Simulation summary

manganese(II) titanate (R3c), at p = 8 GPa
functional: HSEsol
computed band gap: 2.91 eV

Fe3CoPdNi (Amm2)
functional: GGA-PBEsol
computed band gap: 0.00 eV

Sc2FeBiO6 (R3)
functional: GGA-PBEsol
computed band gap: 0.74 eV

PbSi3C2Ge2 (P3m1), at 6 GPa
functional: LDA
computed band gap: 0.00 eV

Zr3NbN4 (P-6m2)
functional: RPBE
computed band gap: 0.00 eV

ScGa3C3 (P6_3/mmc)
functional: HSE06
computed band gap: 1.10 eV

Sn4Se3S5 (Cm)
functional: PBE0@PBE
computed band gap: 2.15 eV
observed: SnS1.25Se0.75 (alloy, P-3m1): optical gap = 1.71 eV (300 K, piezoreflectance)

hafnium titanate (P-4m2)
functional: GW (G₀W₀@PBE)
computed band gap: 3.92 eV
observed: HfTiO4 (orthorhombic, Pbcn): optical gap = 3.42 eV (film, annealed, indirect allowed transition, XPS Hf:Ti 0.38:0.62, optical absorption)

mixed-valence perovskite CsAuI3
functional: PBE0@PBE
computed band gap: 1.70 eV
observed: band gap = 1.31 eV (mixed-valence double perovskite, direct)

HfZr3O8 (P-4m2), under uniaxial strain of -3% in the [110] direction, other dimensions fixed
functional: HSE06@PBE
computed band gap: 6.16 eV

MgMnF4 (Cmmm), +3% uniaxial strain along [010]
functional: BLYP+U
computed band gap: 3.95 eV

HfPdS4 (P2/m)
functional: LDA
remark: doubtful: the gap is so narrow that the bands may be crossed or inverted
computed band gap: 0.10 eV

alpha-Ga2O3 (R-3c), -0.75% uniaxial strain along [1-100]
functional: HSE06@PBE
computed band gap: 4.42 eV
observed: unstrained Ga2O3 (α, corundum, R-3c): band gap = 5.1 eV

NaCl-type silver(I) chloride
functional: PBE+D3
computed band gap: 0.82 eV
observed: band gap = 3.33 eV (approximate)

Ge2BiGaS5 (P3m1)
functional: WC
computed band gap: 0.37 eV

ScInAlN3 (Imm2)
functional: LDA
computed band gap: 1.79 eV

InGaCdO4 (R3m)
functional: GGA-PBE
computed band gap: 0.59 eV

VWSSe3 (P3m1)
functional: optB86b-vdW
computed band gap: 0.00 eV

LiBeAs (P4/nmm), (110) in-plane biaxial strain of +0.75%
functional: HSE06@PBE
computed band gap: 1.67 eV

gray antimony (Sb), (0001) in-plane biaxial strain of +3.6%
functional: PBEsol+D3(BJ)
computed band gap: 0.00 eV
observed: unstrained Sb (amorphous): band gap = 0.1 eV

ScTlS2 (P6_3/mmc)
functional: r²SCAN
computed band gap: 1.20 eV
observed: band gap = 1.51 eV (optical)

CuAlMo2S8 (P2)
functional: r²SCAN
computed band gap: 0.00 eV

InGa3Se4 (Cm), (100) in-plane biaxial strain of +0.8%
functional: HSE06@PBE
computed band gap: 1.21 eV

Zn2SSe (P-4m2)
functional: GW (G₀W₀@PBE)
computed band gap: 2.53 eV